Calculations on hexagonal Ge3Si(10-10) surface (space group P63mc) (d_slab = 6.9 Å, hydrogen termination) with DFT (PBEsol) yield a CBM depth below vacuum of 3.57 eV.
Measurements on bulk PbS0.5Se0.5 (alloy, Fm-3m) find a band gap of 0.33 eV (300 K). Calculations on rhombohedral Pb2SSe(11-20) surface (space group R-3m) (8.5 Å slab) with HSE06 hybrid DFT yield a theoretical Eg^dir of 1.828 eV.
With HSE06@PBE, we obtain for the neutral selenium vacancy (site 1 of 3) in hexagonal Mo2SSe3 (space group P-6m2) (simulation box of 36 atoms) a theoretical maximum bandgap in the neighbourhood of the Fermi energy of 0.710 eV and a theoretical HOMO-LUMO gap of 0.710 eV.
In experiments on Ti5CN4 (alloy, Fm-3m), the Young's modulus is 451 GPa (298 K, sound velocity) and the Poisson's ratio is 0.212 (298 K, sound velocity). Calculations on orthorhombic Ti5CN4 (space group Immm) with SevenNet-0 (machine-learned potential) yield a Voigt–Reuss–Hill shear modulus of 153.2 GPa, a Young's modulus E in the Hill approximation of 389.9 GPa, a Voigt-Reuss-Hill Poisson ratio ν_VRH of 0.272, a polycrystalline longitudinal elastic wave velocity vl of 9.653 km/s, a transverse acoustic velocity vT in polycrystalline form of 5.400 km/s and a θD from elastic constants of 838.8 K.